| Formula | Space group | System | Theory | Atomic volume [Å³ per atom] | measured |
|---|---|---|---|---|---|
| ZnPtTi$_2$ | P4/mmm, #123 | - | DFT (PBEsol) | 15.1 | - |
| MoW | R-3m, #166 | pressurized to 6 GPa | DFT (PBEsol) | 15.6 | - |
| MnSrF$_4$ | I4/mcm, #140 | - | CHGNet 0.3.0 (machine-learned potential) | 15.3 | - |
| InLi$_2$La | Fm-3m, #225 | pressurized to 0.5 GPa | DFT (PBE) | 22.6 | - |
| Pb3Ga5 | C222 | - | DFT (PBEsol) | 23.1 | - |
| BiZrBaNaO$_6$ | F-43m, #216 | - | DFT (PBE) | 14.8 | - |
| LiCaCu4 | Cmmm | - | AM05 | 15.3 | - |
| In$_4$AgNi$_6$Pd | Pmm2, #25 | - | DFT (PBE) | 17.0 | - |
| perovskite MgKF$_3$ | Pm-3m, #221 | uniaxial [110] strain of +1.5% | PET-OMat-S (machine-learned potential) | 13.4 | unstrained MgKF3 (Pm-3m): volume = 12.67 Å³/atom (diffraction) |
| PtO$_8$ICl | R3, #146 | - | rVV10 | 14.8 | - |
| SnPbSeTe | P4/mmm, #123 | - | TPSS | 31.3 | - |
| K2CuAs | Cmcm | - | PET-MAD-S 1.6 (machine-learned potential) | 27.7 | - |
| K2NiF4-type AgCs$_2$F$_4$ | I4/mmm, #139 | - | DFT (PBE) | 21.8 | volume = 21.27 Å³/atom (diffraction) |
| Y$_2$LiNaS$_4$ | P-1, #2 | ordered variant in C2/m | MACE-MPA-0+D3(BJ) (machine-learned potential) | 20.7 | - |
| GaAlPSb | Pmm2 | - | DFT (PBE) | 25.2 | - |
| Sn2SSe3 | P-3m1 | at 1 GPa | MACE-MPA-0+D3(BJ) (machine-learned potential) | 23.9 | - |
| Ga3PSb2 | P3m1 | - | DFT-LDA | 25.4 | - |
| MnS | R-3m, #166 | - | DFT (PBEsol) | 15.9 | MnS (F-43m): volume = 21.95 Å³/atom (diffraction) |
| bcc Nb | - | - | DFT (PBEsol) | 17.5 | volume = 18.56 Å³/atom (diffraction) |
| SnGeSSe | R3m | - | r2SCAN meta-GGA | 24.7 | - |
| HgMgS$_2$ | P-4m2, #115 | - | PBE+D4 | 24.4 | - |
| zinc-blende SiGe | - | - | PET-MAD-S 1.6 (machine-learned potential) | 21.4 | - |
| KSbSe$_2$ | P2/c, #13 | -3% (100) biaxial strain | PET-MAD-S 1.6 (machine-learned potential) | 32.0 | unstrained KSbSe2 (P-1): volume = 30.48 Å³/atom (diffraction) |
| BiMgK | P4/nmm, #129 | - | DFT (PBE) | 34.4 | - |